Calculated properties

formula  space group  case  functional  remark  result  measured
Fe2Si  P-3m1, No. 164  -  PBEsol  -  volume per atom 10 A^3/atom  -
Al3Ni2  I4/mmm, No. 139  -  HSE06  -  N(E) within ~0.2 eV of EF 0.186 states/eV per atom  -
Au2GaSn2  Cmc21, No. 36  -  PBEsol  -  N(E) within ~0.2 eV of EF 0.260 states/eV per atom; VRH shear modulus G 19.08 GPa; E_Hill 52.59 GPa; Poisson's ratio (Voigt–Reuss–Hill average) 0.378; longitudinal wave speed cL in a polycrystal 3.143 km s⁻¹; S-wave velocity of the polycrystalline material 1.393 km s⁻¹  -
Ga4Rh2Zr3  P-6, No. 174  pressure: 8 GPa  r2SCAN+SOC  -  calculated Eg 0.0 eV  -
Hg2MgS3  Cc, No. 9  uniaxial [010] strain of -1.2%  PBEsol  -  volume per atom 24 A^3/atom  -
CuPtW6  P4/mmm, No. 123  -  MACE-MPA-0 (machine-learned potential)  without LO-TO splitting  ω_max(Γ) 179 1/cm  -
VO2  Pbcn  -  r²SCAN  -  R(589 nm) 10.83 %; index of refraction n for 589 nm light 1.787; imaginary refractive index (589 nm) 0.499; index of refraction n for 193 nm light 1.911; imaginary refractive index (193 nm) 1.254  VO2 (P21/c): refractive index 2.51 (at 630 nm)
Pb3Zn4S5Se2  R3m  -  HSE06  -  calculated lowest direct bandgap 1.447 eV  -
Ag7Pb3  C2/m, No. 12  -  EAM (force field)  -  volume per atom 21 A^3/atom  -
Ca2Lu2O5  P4/mmm, No. 123  -  SOGGA  without LO-TO splitting  ω_max(Γ) 747 1/cm  -
BaNb2O6  Pmma  +1.6% biaxial strain in the (010) plane, other dimensions held  HSE06  -  calculated lowest direct bandgap 3.847 eV  unstrained BaNb2O6 (C2221): band gap 3.77 eV (powder, diffuse reflectance)
CGa2GeTi4  P-3m1, No. 164  -  r²SCAN  -  unit-cell parameter a 3.016 Å; lattice parameter c 15.32 Å; mass density 5.718 g cm⁻³; average nearest-neighbor distance 2.511 Å  -
Ag5MgSr  I-4m2, No. 119  +1% biaxial strain in (001), no Poisson relaxation  PBEsol  -  N(E) within ~0.2 eV of EF 0.390 states/eV per atom; elastic strain energy 2.029 meV per atom; half-trace of the in-plane stress tensor (compression negative) 1.600 GPa  -
Sc4Se3Te3  R-3m  -1.5% biaxial strain in the (0001) plane  SCAN+rVV10  -  calculated lowest direct bandgap 1.182 eV  -
MgGa2GeN4  Pmm2  -  r²SCAN  -  volume per atom 12 A^3/atom  -
PtSr3  P6322, No. 182  -  optB88-vdW  doubtful: it includes the strain energy of another functional's geometry  formation energy -0.6 eV per atom  -
FeK2O6Se2  R-3m, No. 166  -  PBEsol  -  VRH shear modulus G 23.38 GPa; E_Hill 61.71 GPa; second-order elastic constant C11 122.6 GPa; second-order elastic constant C12 48.48 GPa; second-order elastic constant C13 26.40 GPa; second-order elastic constant C33 82.39 GPa  -
hcp Ni  P63/mmc  +3% uniaxial strain along [0001]  PET-OMat-S (machine-learned potential)  -  volume per atom 11 A^3/atom  unstrained Ni (Fm-3m): volume 10.94 Å³/atom (diffraction)
Mg5Y  Cmmm, No. 65  -  BEEF-vdW  -  N(E) within ~0.2 eV of EF 0.620 states/eV per atom  -
GeHf3Ru3Si2  P-62m, No. 189  -  r²SCAN  -  unit-cell parameter a 6.613 Å; lattice parameter c 3.753 Å; mass density 11.30 g cm⁻³; average nearest-neighbor distance 2.582 Å  -
Li8Pd  I4/mmm, No. 139  -  PBEsol  -  volume per atom 17 A^3/atom  -
Ag2ZnSiS2Se2  C2  -  PBEsol  -  hole effective mass (harmonic mean over directions) 0.985 m_0  -
CGeSi6  Amm2, No. 38  uniaxial [001] strain of -1.5%  r²SCAN  -  unit-cell parameter a 3.682 Å; unit-cell parameter b 7.428 Å; lattice parameter c 10.27 Å; mass density 2.992 g cm⁻³; average nearest-neighbor distance 2.142 Å; minimum first-shell distance around Ge 2.290 Å  -
Cs2KMg2Te4Tl  Cm, No. 8  sheared by +1.5% between the [100] and [010] axes  N12  -  electron effective mass m* 0.39 m_0  -